Computed values

CoCuBr4 (I-4, No. 82) by HSE06 => theoretical bandgap energy 1.88 eV
Zr3Ru3Ge2Si (P-62m) by HSE06 => theoretical bandgap energy 0.00 eV
PdPu (Pnma, No. 62) by r2SCAN => theoretical bandgap energy 0.00 eV
RaAg2O4 (I41/a) by HSE06 => theoretical bandgap energy 2.41 eV
TiNiCa3O6 (R-3c, No. 167) by HSE06 => theoretical bandgap energy 4.57 eV
BaTaTeO6 (P-31c) by HSE06 => theoretical bandgap energy 0.00 eV
YbK2I4 (I4/mmm, No. 139) by HSE06 => theoretical bandgap energy 3.06 eV
NiSnS2O8 (C2/m, No. 12) by HSE06 => theoretical bandgap energy 5.00 eV
LaBi4Fe5O15 (P1) by HSE06 => theoretical bandgap energy 3.31 eV
Sn3F8 (tritin octafluoride) (P2_1/c, No. 14) by GW (G0W0@r²SCAN) => theoretical bandgap energy 6.19 eV
K2Ni(CO3)(PO4) (P21/m) by r²SCAN+U => theoretical bandgap energy 0.36 eV
Th2CeLaN4 (P2/m, No. 10) by HSE06 => theoretical bandgap energy 0.00 eV
Ca2Pd4Zn3 (Cmce) by r2SCAN => theoretical bandgap energy 0.00 eV
IrNiSrB2 (I-4m2, No. 119) by r2SCAN => theoretical bandgap energy 0.00 eV
ordered Sn0.25Ge0.75S (Pm, No. 6) by HSE06 => theoretical bandgap energy 1.51 eV [experiment: Sn0.25Ge0.75S (Pnma): band gap 1.4 eV (nanostructure, diffuse reflectance)]
Hg3CrSe2F6 (P-3m1) by HSE06 => theoretical bandgap energy 2.97 eV